Relaxed structures from a DFT study of interstitial Si in CdTe (F-43m)

They can include metastable forms and reference structures, such as a clean host or a free molecule. Learned potentials proposed many of the starting structures, and made any amorphous part.

A periodic cell (Cd64SiTe64, charge +1, atomic moments summing to 0.4 μB), relaxed in r2SCAN+rVV10:
129
Lattice="-13.0339 0 13.0339 0 13.0339 13.0339 -13.0339 13.0339 0" pbc="T T T"
Cd -0.137 0.144 0.119
Cd -6.43 6.459 0.085
Cd -9.785 9.818 0.123
Cd -6.498 3.297 3.249
Cd -3.252 0.041 3.263
Cd -9.776 6.526 3.284
Cd -13.036 9.79 3.279
Cd -6.506 9.774 3.295
Cd -9.789 13.056 3.288
Te -4.882 4.906 4.893
Te -8.149 8.149 4.903
Te -11.407 11.408 4.896
Te -14.656 14.681 4.895
Cd -6.389 0.148 6.382
Cd -9.773 3.284 6.526
Cd -3.231 3.303 6.515
Cd -13.025 6.532 6.524
Cd -6.517 6.527 6.527
Cd -16.268 9.79 6.511
Cd -9.778 9.786 6.525
Cd -3.266 9.777 6.519
Cd -13.032 13.046 6.518
Cd -6.524 13.037 6.522
Cd -9.786 16.291 6.512
Te -14.654 11.408 8.143
Te -8.15 11.406 8.147
Te -11.403 14.661 8.148
Te -8.145 4.892 8.154
Te -11.398 8.149 8.15
Te -4.893 8.153 8.152
Te -17.892 14.697 8.156
Te -14.646 17.945 8.156
Cd -9.735 0.138 9.811
Cd -13.023 3.284 9.774
Cd -6.5 3.294 9.77
Cd -16.266 6.525 9.771
Cd -9.773 6.529 9.777
Cd -3.269 6.521 9.77
Cd -19.419 9.817 9.762
Cd -13.024 9.785 9.771
Cd -6.526 9.784 9.776
Cd -0.08 9.767 9.769
Cd -9.776 13.037 9.773
Cd -3.283 13.042 9.776
Cd -16.259 13.056 9.763
Cd -13.036 16.291 9.766
Cd -6.521 16.285 9.773
Cd -9.798 19.488 9.752
Te -11.396 4.892 11.403
Te -8.148 8.148 11.403
Te -14.649 8.151 11.397
Te -17.879 11.436 11.426
Te -11.402 11.407 11.399
Te -4.897 11.409 11.404
Te -14.655 14.67 11.41
Te -8.149 14.662 11.399
Te -17.915 17.928 11.414
Te -11.413 17.912 11.412
Te -14.684 21.173 11.422
Te -21.133 14.704 11.452
Cd -13.025 6.527 13.029
Cd -6.522 6.527 13.029
Cd -16.255 9.775 13.043
Cd -9.774 9.784 13.025
Cd -3.283 9.788 13.034
Cd -13.027 13.036 13.027
Cd -6.519 13.047 13.031
Cd -16.283 16.304 13.034
Cd -9.775 16.284 13.029
Cd -13.047 19.544 13.028
Cd -16.301 3.296 13.05
Cd -9.784 3.293 13.051
Cd -19.521 13.045 13.064
Te -14.657 4.905 14.667
Te -17.896 8.173 14.687
Te -11.399 8.152 14.656
Te -21.158 11.434 14.704
Te -14.652 11.414 14.668
Te -8.146 11.41 14.653
Te -24.433 14.694 14.689
Te -17.902 14.674 14.681
Te -11.409 14.667 14.659
Te -4.888 14.676 14.661
Te -21.172 17.927 14.668
Te -14.658 17.923 14.672
Te -8.17 17.928 14.666
Te -17.923 21.175 14.662
Te -11.424 21.169 14.674
Te -14.682 24.434 14.679
Cd -13.036 3.301 16.317
Cd -16.269 6.534 16.313
Cd -9.782 6.521 16.28
Cd -13.031 9.777 16.284
Cd -6.517 9.788 16.269
Cd -16.278 13.038 16.306
Cd -9.773 13.042 16.269
Cd -19.551 16.303 16.299
Cd -13.029 16.298 16.296
Cd -16.292 19.557 16.292
Te -14.647 8.164 17.936
Te -17.916 11.415 17.931
Te -11.406 11.42 17.909
Te -21.175 14.671 17.927
Te -14.65 14.669 17.932
Te -8.163 14.698 17.893
Te -24.43 17.945 17.937
Te -17.913 17.922 17.924
Te -11.41 17.924 17.931
Te -21.165 21.174 17.901
Te -14.659 21.174 17.922
Te -17.904 24.435 17.902
Cd -9.784 9.765 19.474
Cd -13.038 13.03 19.545
Cd -19.557 19.544 19.534
Cd -16.288 16.297 19.553
Cd -26.048 19.582 19.571
Te -21.111 24.499 21.045
Te -14.676 11.421 21.178
Te -17.925 14.667 21.173
Te -11.409 14.664 21.174
Te -21.174 17.913 21.168
Te -14.653 17.923 21.171
Te -24.421 21.215 21.2
Te -17.906 21.169 21.156
Si -22.431 23.27 23.182
Te -14.691 14.699 24.417
Te -17.918 17.927 24.413
Te -21.149 21.108 24.462
Te -24.571 24.501 24.502

A periodic cell (Cd27SiTe27), relaxed in r2SCAN+rVV10 with forces of up to 0.11 eV/Å left:
55
Lattice="9.7754 0 -9.7754 0 9.7754 -9.7754 9.7754 9.7754 0" pbc="T T T"
Te 11.277 11.456 -17.887
Te 14.733 14.659 -17.826
Te 17.868 17.798 -17.795
Cd 12.974 9.854 -16.286
Cd 16.445 13.15 -16.115
Cd 19.465 16.15 -16.118
Te 11.345 8.184 -14.699
Te 8.104 11.436 -14.682
Te 14.625 11.472 -14.691
Te 11.354 14.711 -14.689
Te 14.78 17.785 -14.702
Te 18.204 14.404 -14.366
Cd 12.991 6.591 -13.075
Cd 16.205 9.814 -13.055
Cd 12.984 13.073 -13.053
Cd 16.449 16.136 -13.097
Cd 9.741 9.806 -13.045
Te 11.276 4.976 -11.516
Te 4.902 11.457 -11.506
Te 14.618 14.7 -11.45
Te 11.335 17.904 -11.456
Te 8.083 8.18 -11.447
Te 14.614 8.159 -11.406
Te 11.358 11.437 -11.428
Te 17.803 11.415 -11.395
Te 8.11 14.718 -11.424
Si 2.534 10.504 -10.478
Cd 13.004 3.617 -9.798
Cd 9.707 6.583 -9.807
Cd 16.235 6.551 -9.774
Cd 12.975 9.807 -9.8
Cd 6.509 9.855 -9.811
Cd 9.739 13.075 -9.794
Cd 16.2 13.081 -9.796
Cd 12.967 16.295 -9.812
Cd 19.233 9.745 -9.686
Te 4.757 8.267 -8.258
Te 8.041 4.965 -8.195
Te 11.367 8.15 -8.173
Te 14.623 11.404 -8.172
Te 8.098 11.472 -8.156
Te 11.34 14.7 -8.159
Cd 6.375 6.636 -6.638
Cd 13.007 6.552 -6.554
Cd 9.732 9.814 -6.574
Cd 13.009 13.082 -6.588
Cd 9.621 3.391 -6.5
Cd 16.252 9.803 -6.537
Te 4.828 4.966 -4.964
Te 8.029 8.22 -4.98
Te 11.415 11.397 -4.992
Cd 13.124 9.734 -3.555
Cd 6.524 3.395 -3.374
Cd 9.631 6.572 -3.384
Cd 0.999 2.195 -2.25

A periodic cell (Cd27SiTe27), relaxed in r2SCAN+rVV10 with forces of up to 0.12 eV/Å left:
55
Lattice="9.7754 0 -9.7754 0 9.7754 -9.7754 9.7754 9.7754 0" pbc="T T T"
Cd 13.026 13.024 -19.489
Cd 16.305 16.309 -19.489
Te 11.409 11.337 -17.905
Te 14.683 14.637 -17.894
Te 17.976 17.961 -17.937
Cd 6.619 9.828 -16.293
Cd 9.777 12.968 -16.281
Cd 13.047 16.287 -16.28
Cd 9.747 6.764 -16.124
Te 18.031 14.598 -14.777
Te 14.684 11.249 -14.743
Te 11.389 14.638 -14.68
Te 14.702 17.965 -14.734
Te 8.178 11.404 -14.563
Te 11.44 8.2 -14.458
Cd 6.787 6.681 -13.301
Cd 13.077 12.949 -13.179
Cd 13.092 6.481 -12.938
Cd 9.849 9.917 -12.852
Cd 16.369 9.897 -12.891
Cd 6.594 13.041 -12.874
Cd 19.415 12.983 -12.892
Te 15.031 14.551 -11.979
Te 11.172 18.202 -11.706
Te 11.411 4.827 -11.388
Te 8.207 8.139 -11.377
Te 14.701 8.154 -11.354
Te 4.912 11.367 -11.319
Te 11.512 11.536 -11.275
Te 8.244 14.67 -11.275
Te 17.68 11.637 -11.171
Cd 12.822 16.187 -11.03
Cd 9.801 6.463 -9.754
Cd 19.428 9.953 -9.842
Cd 6.45 9.613 -9.746
Cd 13.044 9.743 -9.717
Cd 9.867 13.103 -9.569
Cd 5.795 3.925 -9.308
Si 3.74 5.524 -8.851
Te 8.114 11.311 -8.18
Te 8.168 4.854 -8.111
Te 4.779 7.893 -8.095
Te 11.387 8.114 -8.119
Te 14.627 11.351 -8.048
Te 11.34 14.591 -7.621
Cd 3.213 9.659 -6.522
Cd 9.753 9.751 -6.494
Cd 6.521 12.972 -6.516
Cd 6.588 6.478 -6.43
Cd 3.321 3.08 -6.229
Te 4.957 4.837 -4.764
Te 8.07 8.195 -4.846
Te 11.279 11.359 -4.775
Cd 3.372 0.097 -3.338
Cd 9.686 6.483 -3.339

A periodic cell (Cd64SiTe64), relaxed in r2SCAN+rVV10:
129
Lattice="-13.0339 0 13.0339 0 13.0339 13.0339 -13.0339 13.0339 0" pbc="T T T"
Cd -9.603 9.603 0.037
Cd -3.426 3.377 0.09
Cd -6.518 6.505 0.052
Si -12.269 11.971 0.563
Cd -13.06 16.133 3.179
Cd -6.539 3.284 3.286
Cd -9.778 6.528 3.276
Cd -3.23 6.494 3.289
Cd -9.769 13.002 3.254
Cd -3.412 0.027 3.433
Te -4.88 4.883 4.912
Te -8.129 8.141 4.899
Te -11.397 11.376 4.896
Te -14.685 14.653 4.941
Cd -6.615 12.954 6.408
Cd -6.516 0.024 6.52
Cd -9.762 3.275 6.525
Cd -13.017 6.543 6.475
Cd -6.495 6.535 6.535
Cd -9.772 9.757 6.534
Cd -13.036 12.992 6.522
Cd -9.804 16.273 6.497
Cd -16.27 16.334 6.57
Te -14.678 11.369 8.142
Te -11.415 14.641 8.144
Te -17.908 14.66 8.147
Te -8.122 4.888 8.155
Te -11.405 8.121 8.153
Te -4.862 8.158 8.169
Te -8.142 11.375 8.165
Te -14.647 17.956 8.19
Cd -12.992 3.384 9.637
Cd -3.464 12.986 9.578
Cd -9.61 0.08 9.659
Cd -6.547 16.28 9.745
Cd -9.792 19.524 9.742
Cd -9.763 6.508 9.782
Cd -13.042 9.755 9.774
Cd -6.489 9.78 9.812
Cd -16.298 13.013 9.768
Cd -9.774 13.03 9.772
Cd -19.481 16.339 9.78
Cd -13.032 16.278 9.781
Cd -16.231 19.638 9.829
Te -11.403 4.863 11.406
Te -14.679 8.11 11.386
Te -8.147 8.143 11.41
Te -17.916 11.36 11.387
Te -11.412 11.392 11.397
Te -4.855 11.403 11.439
Te -14.666 14.641 11.4
Te -21.096 14.675 11.398
Te -8.149 14.656 11.404
Te -11.403 17.91 11.406
Te -17.867 17.957 11.414
Te -14.612 21.268 11.465
Cd -13.05 6.502 13.019
Cd -6.566 6.46 13.028
Cd -16.292 9.745 13.027
Cd -9.787 9.774 13.035
Cd -19.531 12.981 13.031
Cd -13.034 13.026 13.034
Cd -6.524 13.035 13.031
Cd -22.842 16.197 13.002
Cd -16.279 16.284 13.037
Cd -9.773 16.293 13.036
Cd -13.02 19.547 13.04
Cd -16.285 22.824 13.146
Te -24.466 14.481 14.564
Te -17.916 14.641 14.648
Te -21.236 17.857 14.632
Te -17.972 21.129 14.646
Te -14.653 4.852 14.668
Te -17.891 8.11 14.679
Te -11.417 8.124 14.652
Te -21.14 11.36 14.684
Te -14.668 11.386 14.653
Te -8.153 11.397 14.66
Te -11.404 14.656 14.663
Te -4.929 14.657 14.706
Te -14.656 17.917 14.663
Te -8.164 17.918 14.683
Te -11.403 21.174 14.674
Te -14.855 24.388 14.951
Cd -9.805 6.47 16.276
Cd -6.55 9.732 16.272
Cd -19.499 9.753 16.314
Cd -13.03 9.773 16.285
Cd -16.287 13.032 16.287
Cd -9.769 13.038 16.294
Cd -19.559 16.276 16.256
Cd -13.026 16.299 16.293
Cd -16.323 19.536 16.273
Cd -13.052 22.772 16.338
Te -24.48 17.818 17.839
Te -14.64 8.136 17.933
Te -17.871 11.374 17.939
Te -11.4 11.396 17.918
Te -21.21 14.662 17.88
Te -14.657 14.657 17.917
Te -8.153 14.665 17.931
Te -17.953 17.901 17.888
Te -11.393 17.914 17.924
Te -21.214 21.129 17.894
Te -14.698 21.131 17.924
Te -18.019 24.367 17.981
Cd -13.033 13.033 19.539
Cd -16.322 16.281 19.518
Cd -26.039 19.482 19.501
Cd -19.57 19.528 19.527
Cd -22.811 22.781 19.532
Cd -16.302 22.774 19.545
Cd -16.229 9.776 19.598
Te -18.072 14.657 21.025
Te -21.209 17.894 21.14
Te -14.697 17.976 21.077
Te -24.446 21.137 21.137
Te -21.136 24.396 21.114
Te -14.611 11.412 21.237
Te -11.396 14.662 21.173
Te -17.942 21.144 21.156
Cd -16.319 19.529 22.786
Cd -25.955 22.824 22.846
Cd -19.553 22.782 22.788
Te -15.2 15.153 23.94
Te -23.996 24.257 24.252
Te -18.011 17.958 24.407
Te -21.106 21.063 24.384
Cd -13.81 13.285 25.246

A periodic cell (Cd27SiTe27, charge -1, atomic moments summing to 0.5 μB), relaxed in r2SCAN+rVV10 with forces of up to 0.13 eV/Å left:
55
Lattice="9.7754 0 -9.7754 0 9.7754 -9.7754 9.7754 9.7754 0" pbc="T T T"
Te 17.963 17.889 -18.069
Te 14.657 14.692 -17.981
Te 10.3 11.014 -16.914
Cd 6.689 9.802 -16.343
Te 11.57 8.163 -14.804
Te 14.697 11.324 -14.793
Te 17.974 14.659 -14.782
Te 11.512 14.728 -14.677
Te 14.757 17.963 -14.715
Te 7.963 11.488 -14.464
Cd 9.869 9.803 -13.227
Cd 13.082 12.95 -13.143
Cd 16.336 16.259 -13.115
Cd 3.366 9.769 -13.017
Cd 9.792 16.25 -13.043
Cd 6.327 12.923 -12.77
Te 8.193 8.189 -11.572
Te 11.38 5.044 -11.534
Te 14.714 8.169 -11.461
Te 11.425 11.393 -11.469
Te 14.739 14.559 -11.515
Te 11.505 17.786 -11.493
Te 18.038 11.37 -11.446
Te 8.145 14.632 -11.433
Te 4.736 11.37 -11.183
Cd 9.81 6.689 -9.866
Cd 6.561 9.717 -9.854
Cd 0.238 9.802 -9.858
Cd 13.111 9.832 -9.833
Cd 9.808 13.048 -9.81
Cd 16.384 12.992 -9.828
Cd 13.137 16.203 -9.84
Cd 12.622 3.521 -9.584
Si 2.435 10.965 -8.867
Te 8.173 4.988 -8.3
Te 5.136 7.881 -8.234
Te 11.459 8.215 -8.185
Te 8.164 11.382 -8.209
Te 14.744 11.409 -8.161
Te 11.464 14.631 -8.175
Cd 3.478 9.716 -6.874
Cd 0.064 6.588 -6.593
Cd 13.117 6.606 -6.566
Cd 6.513 13.046 -6.597
Cd 3.338 3.281 -6.516
Cd 9.828 9.849 -6.533
Cd 6.641 6.426 -6.424
Cd 9.486 3.672 -6.284
Te 8.233 8.152 -4.9
Te 11.488 11.405 -4.877
Te 4.967 4.833 -4.833
Cd 3.327 6.583 -3.363
Cd 0.033 3.302 -3.311
Cd 6.574 9.816 -3.303
Cd 6.53 6.514 -0.049

A periodic cell (Cd27SiTe27, charge -1, atomic moments summing to 0.5 μB), relaxed in r2SCAN+rVV10:
55
Lattice="9.7754 0 -9.7754 0 9.7754 -9.7754 9.7754 9.7754 0" pbc="T T T"
Cd 16.302 16.257 -19.484
Te 11.323 11.361 -17.955
Te 14.705 14.551 -17.889
Te 17.893 17.836 -17.785
Cd 13.098 16.241 -16.272
Cd 6.555 9.756 -16.165
Cd 9.853 13.017 -16.214
Cd 19.473 16.184 -16.143
Te 14.634 11.195 -14.746
Te 11.405 8.08 -14.64
Te 8.204 11.395 -14.583
Te 11.519 14.593 -14.598
Te 14.75 17.804 -14.607
Te 17.977 14.491 -14.53
Cd 13.054 6.514 -12.97
Cd 3.346 9.724 -13.049
Cd 9.857 9.753 -12.98
Cd 13.247 12.966 -12.982
Cd 6.574 13.058 -12.972
Cd 9.917 16.288 -12.999
Cd 6.568 6.388 -12.924
Si 18.494 10.917 -11.822
Te 16.421 12.311 -11.76
Te 11.419 4.785 -11.466
Te 8.189 8.111 -11.376
Te 14.757 8.102 -11.408
Te 4.925 11.385 -11.393
Te 11.487 11.4 -11.371
Te 8.219 14.683 -11.371
Te 11.306 18.11 -11.404
Te 14.375 14.972 -11.278
Cd 9.856 6.462 -9.822
Cd 6.569 9.786 -9.754
Cd 13.168 9.787 -9.795
Cd 3.243 12.997 -9.757
Cd 3.014 6.814 -9.683
Cd 19.197 9.874 -9.689
Cd 9.842 13.045 -9.745
Cd 6.146 3.663 -9.331
Te 11.529 8.06 -8.214
Te 8.248 4.916 -8.062
Te 4.915 8.162 -8.129
Te 8.222 11.379 -8.125
Te 11.391 14.721 -8.097
Te 14.664 11.354 -7.997
Cd 3.158 9.738 -6.58
Cd 9.923 9.73 -6.588
Cd 3.338 3.392 -6.526
Cd 6.545 6.548 -6.513
Cd 6.54 12.94 -6.426
Te 11.653 11.326 -5.068
Te 8.309 8.049 -4.981
Te 4.963 4.921 -4.838
Cd 6.713 9.648 -3.288
Cd 9.962 12.703 -3.302

A periodic cell (Cd27SiTe27, charge -2), relaxed in r2SCAN+rVV10 with forces of up to 0.11 eV/Å left:
55
Lattice="9.7754 0 -9.7754 0 9.7754 -9.7754 9.7754 9.7754 0" pbc="T T T"
Cd 13.008 13.023 -19.519
Cd 16.332 16.266 -19.466
Te 11.372 11.344 -17.896
Te 14.71 14.569 -17.874
Te 17.858 17.873 -17.731
Cd 9.892 13.016 -16.165
Cd 6.496 9.809 -16.136
Cd 19.367 16.186 -16.055
Te 14.754 11.1 -14.732
Te 11.375 8.085 -14.631
Te 11.61 14.592 -14.605
Te 14.69 17.832 -14.608
Te 8.208 11.406 -14.549
Te 17.878 14.49 -14.413
Cd 13.323 12.934 -13.006
Cd 9.944 16.254 -13.019
Cd 13.066 19.522 -13.049
Cd 6.474 6.457 -12.855
Cd 12.963 6.483 -12.944
Cd 9.872 9.776 -12.931
Cd 6.563 13.069 -12.941
Si 18.23 10.749 -11.788
Te 14.859 7.99 -11.551
Te 16.203 12.218 -11.527
Te 11.341 4.785 -11.411
Te 4.905 11.382 -11.376
Te 11.188 18.186 -11.425
Te 8.203 8.118 -11.336
Te 11.555 11.388 -11.347
Te 8.254 14.664 -11.349
Te 14.257 15.045 -11.236
Cd 14.133 10.478 -10.473
Cd 9.984 6.623 -9.688
Cd 2.871 6.891 -9.69
Cd 6.579 9.805 -9.728
Cd 9.89 13.018 -9.724
Cd 19.132 10.018 -9.608
Cd 6.105 3.857 -9.242
Te 11.809 8.292 -8.415
Te 4.899 8.12 -8.162
Te 8.361 4.901 -8.096
Te 8.253 11.371 -8.095
Te 11.316 14.772 -8.036
Te 14.606 11.491 -7.873
Cd 10.077 9.663 -6.705
Cd 6.494 6.42 -6.591
Cd 13.006 6.555 -6.595
Cd 3.223 9.704 -6.541
Cd 3.162 3.393 -6.391
Cd 6.539 12.941 -6.416
Te 8.467 7.83 -5.247
Te 11.457 11.368 -4.926
Te 4.919 4.908 -4.811
Cd 6.954 9.375 -3.503
Cd 9.725 12.646 -3.046

A periodic cell (Cd27SiTe27), relaxed in r2SCAN+rVV10:
55
Lattice="9.7754 0 -9.7754 0 9.7754 -9.7754 9.7754 9.7754 0" pbc="T T T"
Cd 16.348 16.365 -19.51
Te 17.969 17.959 -17.87
Te 11.384 11.474 -17.819
Te 14.748 14.752 -17.838
Cd 6.538 9.808 -16.261
Cd 19.367 16.126 -16.213
Cd 13.071 16.357 -16.235
Cd 12.94 9.74 -15.97
Te 17.603 14.363 -14.979
Te 11.269 8.007 -14.622
Te 8.176 11.436 -14.631
Te 11.456 14.737 -14.575
Te 14.708 17.955 -14.609
Te 14.66 11.406 -14.536
Cd 19.369 13.145 -13.213
Cd 16.368 16.125 -13.212
Cd 13.045 6.549 -12.992
Cd 9.802 9.801 -12.997
Cd 16.33 9.81 -12.943
Cd 13.057 13.091 -12.947
Cd 9.886 16.401 -12.919
Te 11.299 4.885 -11.508
Te 8.184 8.003 -11.531
Te 14.673 8.149 -11.367
Te 11.431 11.403 -11.372
Te 5 11.468 -11.427
Te 17.963 11.469 -11.372
Te 14.717 14.706 -11.367
Te 8.23 14.74 -11.347
Te 11.497 18.019 -11.303
Cd 13.04 3.606 -9.793
Cd 9.819 6.547 -9.756
Cd 6.843 9.733 -9.849
Cd 9.784 0.072 -9.725
Cd 6.548 3.301 -9.733
Cd 3.306 6.531 -9.724
Cd 13.074 9.811 -9.728
Cd 9.858 13.09 -9.746
Si 3.993 10.514 -9.042
Te 8.176 4.934 -8.103
Te 4.956 8.132 -8.076
Te 11.438 8.15 -8.126
Te 8.269 11.414 -8.136
Te 14.694 11.438 -8.107
Te 11.437 14.706 -8.087
Cd 5.53 11.994 -7.495
Cd 3.296 3.305 -6.48
Cd 9.862 9.813 -6.471
Cd 9.768 3.388 -6.383
Cd 6.654 6.565 -6.38
Te 4.927 4.939 -4.854
Te 8.24 8.222 -4.788
Te 11.438 11.47 -4.839
Cd 6.653 3.396 -3.267
Cd 3.303 0.068 -3.241

A periodic cell (Cd27SiTe27, charge +1, atomic moments summing to 0.5 μB), relaxed in r2SCAN+rVV10:
55
Lattice="9.7754 0 -9.7754 0 9.7754 -9.7754 9.7754 9.7754 0" pbc="T T T"
Cd 13.017 13.041 -19.496
Cd 16.299 16.316 -19.5
Te 11.383 11.398 -17.885
Te 14.653 14.671 -17.909
Te 17.906 17.949 -17.873
Cd 12.946 9.742 -16.256
Cd 9.764 6.646 -16.187
Te 14.682 11.328 -14.743
Te 17.967 14.613 -14.747
Te 11.372 14.665 -14.702
Te 14.638 17.977 -14.713
Te 8.119 11.432 -14.615
Te 11.408 8.162 -14.535
Cd 16.407 16.384 -13.252
Cd 13.014 12.971 -13.189
Cd 9.72 3.291 -12.962
Cd 9.759 9.85 -12.971
Cd 16.262 9.802 -12.986
Cd 13.015 6.537 -12.887
Cd 6.551 13.025 -12.889
Te 14.791 14.616 -11.76
Te 11.271 18.014 -11.491
Te 8.15 8.112 -11.428
Te 11.456 11.442 -11.396
Te 17.858 11.43 -11.352
Te 11.372 4.864 -11.34
Te 14.67 8.169 -11.331
Te 4.864 11.377 -11.332
Te 8.191 14.685 -11.321
Cd 13.062 16.339 -10.345
Cd 6.434 3.359 -9.792
Cd 6.542 9.728 -9.809
Cd 9.716 0.06 -9.715
Cd 9.767 6.538 -9.741
Cd 13.02 9.797 -9.727
Cd 9.856 13.05 -9.749
Si 4.351 5.286 -8.258
Te 4.794 8.065 -8.15
Te 8.15 11.388 -8.188
Te 8.107 4.911 -8.131
Te 11.382 8.159 -8.128
Te 14.599 11.482 -8.116
Te 11.438 14.731 -7.998
Cd 6.508 13.019 -6.564
Cd 6.502 0.093 -6.522
Cd 9.722 3.261 -6.513
Cd 13.021 6.535 -6.519
Cd 9.725 9.769 -6.52
Cd 6.498 6.471 -6.385
Cd 3.217 3.186 -6.279
Te 8.097 8.162 -4.861
Te 11.294 11.352 -4.801
Te 4.863 4.859 -4.693
Cd 3.284 0.04 -3.259
Cd 9.727 6.488 -3.303

A periodic cell (Cd27SiTe27), relaxed in r2SCAN+rVV10 with forces of up to 0.10 eV/Å left:
55
Lattice="9.7754 0 -9.7754 0 9.7754 -9.7754 9.7754 9.7754 0" pbc="T T T"
Te 14.686 14.626 -17.97
Te 11.443 11.469 -17.85
Te 17.8 17.947 -17.743
Cd 13.196 16.359 -16.31
Cd 9.899 13.156 -16.155
Cd 6.522 9.868 -16.13
Te 14.688 11.323 -14.778
Te 17.995 14.641 -14.814
Te 11.44 8.102 -14.695
Te 8.243 11.458 -14.614
Te 11.597 14.751 -14.555
Te 14.764 17.929 -14.609
Cd 6.653 6.462 -13.097
Cd 9.845 9.758 -13.042
Cd 13.166 12.942 -13.027
Si 12.195 17.473 -11.837
Te 17.943 11.469 -11.562
Te 4.739 11.247 -11.474
Te 15.003 14.396 -11.501
Te 8.026 14.507 -11.506
Te 11.461 4.897 -11.443
Te 8.205 8.116 -11.432
Te 14.742 8.127 -11.418
Te 11.472 11.376 -11.414
Te 10.071 17.46 -10.604
Cd 13.337 16.084 -10.037
Cd 6.497 9.743 -9.857
Cd 9.799 13.063 -9.851
Cd 9.85 6.532 -9.79
Cd 13.122 9.777 -9.787
Cd 6.596 16.271 -9.78
Cd 6.697 3.16 -9.664
Cd 9.451 0.414 -9.511
Te 8.148 11.379 -8.273
Te 11.513 14.667 -8.302
Te 4.903 8.05 -8.245
Te 11.49 8.131 -8.158
Te 8.271 4.878 -8.115
Te 14.728 11.378 -8.123
Cd 6.532 6.491 -6.568
Cd 3.281 9.673 -6.603
Cd 9.795 9.802 -6.634
Cd 6.551 12.993 -6.59
Cd 13.045 13.079 -6.625
Cd 9.888 16.279 -6.64
Te 8.168 8.155 -5
Te 11.384 11.461 -5.023
Te 4.904 4.854 -4.942
Cd 9.674 6.471 -3.37
Cd 12.809 9.722 -3.428
Cd 6.369 3.12 -3.279
Cd 0.07 3.348 -3.343
Cd 3.34 6.527 -3.29
Cd 6.548 9.75 -3.318
Cd 3.283 3.24 -0.054

A periodic cell (Cd27SiTe27), relaxed in r2SCAN+rVV10 with forces of up to 0.10 eV/Å left:
55
Lattice="9.7754 0 -9.7754 0 9.7754 -9.7754 9.7754 9.7754 0" pbc="T T T"
Te 11.325 11.363 -17.97
Te 17.876 17.85 -17.955
Te 14.677 14.552 -17.938
Cd 12.989 9.805 -16.308
Te 14.794 17.727 -15.057
Te 11.365 8.134 -14.701
Te 8.1 11.372 -14.734
Te 14.62 11.4 -14.669
Te 18.02 14.515 -14.668
Te 11.319 14.635 -14.732
Cd 16.396 16.276 -13.201
Cd 13.006 6.531 -13.059
Cd 9.764 9.806 -13.076
Cd 12.99 13.083 -13.077
Cd 16.256 9.765 -13.049
Si 13.271 17.143 -12.825
Cd 4.034 9.726 -12.29
Te 8.088 8.177 -11.48
Te 17.836 11.465 -11.463
Te 14.592 14.788 -11.473
Te 11.335 4.913 -11.448
Te 14.648 8.11 -11.42
Te 11.397 11.402 -11.442
Te 8.128 14.565 -11.374
Te 11.033 17.763 -11.307
Te 5.206 11.807 -11.096
Cd 9.71 6.577 -9.825
Cd 13.02 9.765 -9.81
Cd 19.347 9.837 -9.768
Cd 16.233 13.137 -9.837
Cd 12.871 3.339 -9.741
Cd 6.609 9.797 -9.683
Cd 9.766 12.965 -9.736
Cd 12.854 16.293 -9.691
Te 8.105 4.925 -8.187
Te 11.37 8.146 -8.184
Te 4.809 8.176 -8.212
Te 14.604 11.469 -8.229
Te 11.401 14.529 -8.056
Te 8.3 11.293 -7.992
Cd 12.949 6.387 -6.687
Cd 16.3 9.856 -6.711
Cd 9.717 3.249 -6.576
Cd 6.465 6.581 -6.587
Cd 6.551 12.964 -6.526
Cd 9.754 16.251 -6.534
Cd 12.968 12.879 -6.367
Cd 10.005 9.785 -6.289
Te 4.843 4.919 -4.959
Te 8.105 8.149 -4.925
Te 11.763 11.11 -4.541
Cd 6.561 3.359 -3.42
Cd 9.595 6.402 -3.324
Cd 9.933 12.864 -3.32
Cd 6.47 6.45 -0.031
